First-principles data

AgCu₇ (P4/mmm, no. 123) / HSE06 (remark: doubtful: it includes the strain energy of another functional's geometry) / heat of formation 0.0 eV per atom
Mo2Ru3Ni (P-6m2), (11-20) surface, 6.8 Å film / LDA (remark: doubtful: the run may have ended in a false, metastable or unconverged electronic or spin state) / magnetic moment per atom 0.0 Bohr magnetons per atom
ZrCoNiSn (F4̄3m, no. 216), (110) slab, 4.4 Å thick film / PBEsol / surface energy per unit area 1.6 J m⁻²
HgC4N2H4Br2 (C2/m) / PBEsol / V/N 15 A^3/atom [experimental value: volume = 14.24 Å³/atom (100 K, diffraction)]
Sn₅Pb₃S₂Se₂Te₄ (I4mm, no. 107) / LDA / computed band-gap energy 0.0 eV
SrAl4O7 (C2/c), Pb substituting for Al (site 1 of 2), 1 in 16 / GAM / net spin magnetization integrated over the cell 0.999 μ_B / maximum local spin moment 0.242 μ_B
Mg₂SeTe (I4̄2d, no. 122) / PBEsol+D3 / elastic constant C44 17.96 GPa / polycrystalline Poisson's ratio ν (Hill average) 0.372 / longitudinal sound speed in the polycrystalline material 4.042 km/s / transverse acoustic velocity v_T in polycrystalline form 1.826 km/s / Debye temperature from elastic constants 198.7 K
perovskite NaUO₃ / HSE06 / computed energy separation between the highest filled and lowest empty states 3.424 eV / maximum local spin moment 0.871 μ_B [experimental value: ordered moment = 0.2 μB (for U, roughly, at a low temperature, by neutron diffraction, on a powder)]
WMoSi₂ (P4mm, no. 99), neutral Mo monovacancy, 32-site supercell / PBEsol / average DOS within approximately ±0.4 eV of the Fermi level 0.374 states/eV per atom
Fr₃K₂AgSb₂ (R3̄m, no. 166), neutral Sb antisite on the Ag site, 32-site supercell / r2SCAN / net spin magnetization integrated over the cell 2 μ_B / maximum local spin moment 0.245 μ_B
Mg₃RhZn₈ (Cm, no. 8) / SG4 / average DOS within approximately ±0.4 eV of the Fermi level 0.238 states/eV per atom
V₅RhPt₄ (P4/mmm, no. 123), (110) slab, 5.7 Å thick film / HSE06 / computed band-gap energy 0.0 eV
delafossite AgAlO2 (R-3m) / PBEsol / median photon energy of the optical transitions 4.833 eV
CaLu2O4 (Fd-3m), neutral Ca-on-Lu antisite, 28-atom cell, from the pure elements / MACE-MPA-0 (machine-learned potential) / formation enthalpy 2.9 eV
ScZrCu₄Ga₂ (P6̄m2, no. 187) / PBEsol / V/N 15 A^3/atom
PdPtNi₂SiGe (P2₁/m, no. 11) / MACE-MPA-0 (machine-learned potential) / incompressibility 168 GPa
wolframite-type ScTaO4 (P2/c), Pt substituting for Sc, 25% Pt / PBEsol / net spin magnetization integrated over the cell 0.969 μ_B / maximum local spin moment 0.473 μ_B
paramontroseite VO2 (Pnma), Zr substituting for V, 1 in 8 / r2SCAN (remark: doubtful: the cells may differ in a second way, such as a distortion that only some of them made, so their differences needn't come from the stated change) / average DOS within approximately ±0.4 eV of the Fermi level 0.373 states/eV per atom / maximum local spin moment 1.056 μ_B
Zr4Ru7Ge6 (Im-3m), neutral Ru vacancy (12-fold site), 34-atom cell / HSEsol / average DOS within approximately ±0.4 eV of the Fermi level 0.339 states/eV per atom
AgHg₂AlS₄ (I4̄2m, no. 121), (100) slab, 8.6 Å thick film / HISS / electron affinity 4.4 eV
SnHfGe₂O₇ (C2, no. 5), Ga incorporated on the Ge sublattice, 16.7% Ga-doped / SCAN+rVV10 / computed largest E_g near the Fermi energy 1.720 eV / computed energy separation between the highest filled and lowest empty states 0.689 eV
glaserite-type Rb₃NaRu₂O₈, neutral Rb self-interstitial, 28-site supercell / PBEsol+DMFT / maximum long-time d-shell magnetic moment in the paramagnetic phase 1.444 μ_B / maximum instantaneous local moment of a d shell 2.059 μ_B
LiVN₂ (I4̄2d, no. 122), neutral Li monovacancy, 40-site supercell / r2SCAN / mean outward relaxation of the nearest neighbours around the defect 0.100 Å / greatest distance moved by any host atom 0.101 Å
Cd₃Hg₂Se₄Te (P1, no. 1), Al incorporated on the Hg sublattice (next to 2 Se and 2 Te), site fraction 1/6 / r2SCAN / lattice parameter a 4.416 Å / b-axis lattice constant 6.216 Å / cell parameter along the c axis 11.64 Å / average of the 4 shortest interatomic distances from the doping site 2.532 Å / atomic volume change ΔΩ/Ω_0 -0.275 %
Zr2PtPdCu2In2 (P-4m2), neutral In vacancy, 32-atom cell / LDA / average DOS within approximately ±0.4 eV of the Fermi level 0.539 states/eV per atom
Ga₈TeSe₅S₂ (P1, no. 1), neutral Ga monovacancy (site 3 of 8), 32-site supercell / N12 (remark: doubtful: the moment doesn't fit the electron count, so bands are partly filled on this k-mesh) / net spin magnetization integrated over the cell 0.778 μ_B / maximum local spin moment 0.164 μ_B
1T-HfSe₂ (P3̄m1, no. 164) / sX-LDA / computed largest E_g near the Fermi energy 0.766 eV / computed energy separation between the highest filled and lowest empty states 0.766 eV [experimental value: band gap = 1.1 eV]
Sr₂N₂I (C2/c, no. 15), P incorporated on the N sublattice, site fraction 1/12 / LDA (remark: doubtful: it includes the strain energy of another functional's geometry) / substitution energy E_sub 0.8 eV
SrCaAg (C2/m, no. 12) / PBEsol / V/N 34 A^3/atom
GaAlNP (Pmc2₁, no. 26) / MACE-MPA-0 (machine-learned potential) (remark: without LO-TO splitting) / highest phonon wavenumber at q = 0 (without LO–TO splitting) 566 cm⁻¹
CaAuAgIn (F4̄3m, no. 216), (110) slab, 4.9 Å thick film / PBEsol / surface energy per unit area 0.7 J m⁻²
IrSn₂ (Fm3̄m, no. 225), vanadium incorporated on the Sn sublattice, site fraction 1/16 / LDA (remark: doubtful: it includes the strain energy of another functional's geometry) / substitution energy E_sub 0.2 eV